Calculated properties

- ordered Mg0.5Zn0.5Au in P4/mmm: r²SCAN ab-plane electron-phonon resistivity at 300 K 8.029 μΩ-cm, 300 K lattice-scattering resistivity along c 8.043 μΩ-cm, dimensionless electron–phonon coupling λel-ph 0.509, 300 K electron mean free path 12.19 nm
- 3R-MoTe2 in R3m: B1WC calculated VBM–CBM gap 1.47 eV; vs experimental value: MoTe2 (2H, P63/mmc): band gap = 1.0 eV
- Ta6O in C2/m, at 20 GPa: PBEsol (remark: without LO-TO splitting) highest phonon wavenumber at q = 0 (without LO–TO splitting) 726 cm^-1
- LaScTa2O8 in C2, -2% biaxial strain in the (100) plane: LDA calculated minimum direct energy gap 3.664 eV
- Ta3As in Pm-3n: HSE06 (remark: without LO-TO splitting) highest phonon wavenumber at q = 0 (without LO–TO splitting) 239 cm^-1
- ordered Ba0.5Ca0.5 in R-3m: r2SCAN+D3(BJ) mean atomic volume 51.7 Å³ per atom
- Na2TiO3 in C2/c: r²SCAN mean atomic volume 13.2 Å³ per atom
- PdGa5 in P-62m: HSE06 (remark: without LO-TO splitting) highest phonon wavenumber at q = 0 (without LO–TO splitting) 176 cm^-1
- yttrium orthoaluminate (YAlO3) in Imma, -1% uniaxial strain along [100]: PBEsol E_strain 1.084 meV per atom, applied uniaxial stress (σ > 0 for tension) -3.468 GPa
- Gd2Mn2Si5Ge in Amm2: HSE06 net magnetic moment μ 1.93 Bohr magnetons per atom
- YPd4Ag in F-43m: r²SCAN (remark: without LO-TO splitting) highest phonon wavenumber at q = 0 (without LO–TO splitting) 296 cm^-1
- delta-WN in P-6m2, +2.25% shear strain between [0001] and [1-100]: PBEsol (remark: without LO-TO splitting) highest phonon wavenumber at q = 0 (without LO–TO splitting) 512 cm^-1
- ordered AlAs0.75Sb0.25 in P3m1: r²SCAN electron effective mass 0.17 m0
- KBaAs in P63/mmc: LDA (remark: doubtful: it includes the strain energy of another functional's geometry) E_form -0.95 eV/atom
- β-Sn in I41/amd, +1.6% biaxial strain in the (100) plane: optB88-vdW lowest zone-centre optic mode frequency (negative when imaginary) 40.48 cm^-1
- ordered YIn0.5Al0.5 in Amm2: r²SCAN (remark: doubtful) ⟨vF⟩ 2.919 10⁵ m/s
- Pb4SSe2Te in P2/m: optB88-vdW mean atomic volume 31.1 Å³ per atom
- PbSiGe6 in I-4, +3% biaxial strain in the (001) plane: PBEsol (remark: without LO-TO splitting) highest phonon wavenumber at q = 0 (without LO–TO splitting) 332 cm^-1
- beta1-Cu3Al, +2% biaxial strain in the (111) plane: LDA density of electronic states g(E) within roughly 0.2 eV on either side of the Fermi level 0.258 states/eV per atom, ⟨vF⟩ 12.01 10⁵ m/s, E_strain 11.17 meV per atom, average of the two in-plane principal stresses (tension taken as positive) 7.380 GPa
- Au3In in P4/mmm: r²SCAN mean atomic volume 18.9 Å³ per atom; vs experimental value: Au3In (Pmmn): volume = 17.98 Å³/atom (diffraction)
- Ga7P3Bi3Sb in R3m: r²SCAN density of electronic states g(E) within roughly 0.4 eV on either side of the Fermi level 0.091 states/eV per atom
- RbSr2TaO5 in Immm, on the lattice of RbBa2TaO5: HSE06 calculated minimum direct energy gap 4.723 eV
- RbCuZnSe2 in Cmme: PET-MAD-S 1.6 (machine-learned potential) GH 8.64 GPa, Hill-averaged Young's modulus 22.99 GPa, highest zone-center phonon frequency of the computed cell 304.1 cm^-1, ν_VRH 0.330, vL (polycrystal) 2.674 km/s, speed of sound (shear waves, polycrystal) 1.346 km/s
- RbNaZnS2 in C2/c: HSE06 calculated minimum direct energy gap 3.445 eV